Computed values

crystal, symmetry, case, measured, method, mean atomic volume [Å³/atom]
Al3Cu4, No. 139, -, -, DFT-LDA, 12.4
Pd2CuAuZn, No. 63, -, -, HSE12s, 14.7
Co6PtPd, No. 123, +1.2% uniaxial strain along [110], -, EAM (force field), 12.1
rhombohedral perovskite LaGaO3, -, at 3 GPa, LaGaO3 (R-3c) at ambient pressure: volume = 11.91 Å³/atom (diffraction), DFT (PBEsol), 11.5